Simulation summary

Crystal	Space group	Case	observed	Functional	Remark	Result
ZrHfN2	P4/mmm, tetragonal	(110)-oriented surface, thickness t = 11.3 Å	-	LDA	-	work function 2.46 eV
strontium disilicide	Pnma, orthorhombic	neutral Sr vacancy (9-fold site), Si-rich environment, 24 atoms per supercell	-	r2SCAN	doubtful: it includes the strain energy of another functional's geometry	formation energy 3.33 eV
Li2TaNbO6	Amm2	neutral O vacancy (next to 1 Li, 1 Nb and 1 Ta), 30-atom cell	-	PBE	-	mean outward shift of the defect site's first shell of neighbours 0.103 Å; largest shift of a host atom 0.212 Å
Bi4Se3Te3	Cm	neutral Te vacancy (site 1 of 3), 30-atom cell	-	r²SCAN+D3(BJ)	-	calculated widest gap near the Fermi level 0.300 eV; calculated gap between filled and empty levels 0.300 eV
diantimony trisulfide	R-3m, rhombohedral	neutral S vacancy (6-fold site), S-rich environment, 35 atoms per supercell	-	vdW-DF-C09	-	formation energy 2.18 eV
TiTaCo2Si2	Pmn21, orthorhombic	(100)-oriented surface, thickness t = 7.3 Å	-	PBE	-	calculated band gap 0.00 eV
rhombohedral elemental bismuth	R-3m, rhombohedral	(0001)-oriented surface, thickness t = 11.5 Å	Bi (R-3m): work function 4.25 eV (photoelectric)	LDA	-	work function 4.50 eV
TaNb4CN4	P-6m2	O substituting for N (next to 6 Nb), 1 in 16	-	PBE	-	density of states within about 0.4 eV of the Fermi level 0.244 states/eV per atom
Cu3Al2	C2/m	(100) surface, 3.5 Å film	-	PBEsol	-	work function 4.32 eV
LaGdO2S	P3m1	-	-	PBE	-	lattice constant a 3.971 Å; lattice constant c 6.816 Å
MoTiSe2Te2	P3m1, trigonal	-	-	rev-vdW-DF2	-	density of states within about 0.4 eV of the Fermi level 0.444 states/eV per atom
GeSiO4	Cmmm, orthorhombic	(010)-oriented surface, thickness t = 12.3 Å	-	PBE	-	calculated band gap 2.37 eV
MoSSe	P63mc, hexagonal	2D sheet, layer count 1	-	PBE+D3(BJ)	-	calculated smallest direct gap 1.677 eV
SrMgInAg	I4/mmm	-	-	r2SCAN	doubtful: it includes the strain energy of another functional's geometry	formation energy -0.20 eV/atom
CdCuAl4O8	F-43m, cubic	-	-	PBEsol	-	volume 10.1 Å³/atom
CsCl-type LiHg	Pm-3m, cubic	(110)-oriented surface, thickness t = 6.9 Å	-	WC	doubtful: it includes the strain energy of another functional's geometry	surface energy 0.65 J/m2
zincblende magnesium telluride	-	-	band gap 3.5 eV (quoted in the Experimental column of Table 1)	HSE06@PBE	-	calculated widest gap near the Fermi level 3.364 eV; calculated gap between filled and empty levels 3.364 eV
platinum disulphide	-	Al-for-Pt substitution in a sheet, 8.33% Al-doped	-	PBEsol	-	height between the outermost atoms 2.574 Å; mean distance from the doped site to its 6 nearest neighbours 2.421 Å; change in area per atom -0.975 %
palladium	Fm-3m, cubic	(110)-oriented surface, thickness t = 21.9 Å	Pd (fcc, Fm-3m): mean surface energy 2.1 J/m²	MEAM (force field)	-	surface energy 1.73 J/m2
CuZr2	I4/mmm, tetragonal	(001)-oriented surface, thickness t = 5.5 Å	-	r2SCAN	-	density of states within about 0.2 eV of the Fermi level 1.904 states/eV per atom
RuCoGa2	P4/mmm, tetragonal	(110)-oriented surface, thickness t = 8.2 Å	-	r2SCAN	-	density of states at the Fermi level 0.796 states/eV per atom
MgHgS2	R3m	-	-	PBE	-	calculated band gap 0.69 eV
Fe2CoPd	P4/mmm, tetragonal	-	-	PBE	without LO-TO splitting	highest zone-center phonon 249 cm-1
α-calcium pentafluoroaluminate	C2/c, monoclinic	Ge-for-Al substitution, site fraction 1/4	-	PBE+D3(BJ)	-	net spin moment of the cell 1 μB; largest spin moment on one atom 0.857 μB
Ni2GeSi	P21/m, monoclinic	(010)-oriented surface, thickness t = 3.4 Å	-	PBE	-	density of states within about 0.2 eV of the Fermi level 0.637 states/eV per atom
ZrTi4N5	Immm, orthorhombic	(001)-oriented surface, thickness t = 22.9 Å	-	r2SCAN	-	density of states within about 0.2 eV of the Fermi level 0.441 states/eV per atom
HfSiC2	R3m, rhombohedral	neutral Si vacancy, 28-atom supercell, referenced to the pure elements	-	PBEsol	doubtful: it includes the strain energy of another functional's geometry	formation energy 6.77 eV
Cs5ClBr4	I4/m, tetragonal	(100)-oriented surface, thickness t = 11.3 Å	-	PBEsol	-	mean distance to the nearest neighbour 3.447 Å; distance between the film's outermost nuclei 10.12 Å; shortest distance between two atoms 3.372 Å
titanium(II) oxide	P-62m, hexagonal	-	-	GFN1-xTB (tight binding)	-	density of states within about 0.4 eV of the Fermi level 1.155 states/eV per atom
Mg3Zn2O5	R-3m	neutral Zn vacancy, 40-atom cell, from the pure elements	-	r²SCAN+D3(BJ)-ATM	doubtful: it includes the strain energy of another functional's geometry	formation energy 5.57 eV
GaAl4	-	(001) film, about 12 Å thick ({311} on the underlying cubic axes), with Tl for the outermost Al	-	PBEsol	-	mean distance to the nearest neighbour 2.826 Å; height between the outermost atoms 11.75 Å; distance from a replaced site to the nearest atom of the rest of the film 3.034 Å
L10 FePt	P4/mmm	-	formation enthalpy -45.9 kJ/mol (give or take 0.02)	PBEsol	-	formation energy -0.21 eV/atom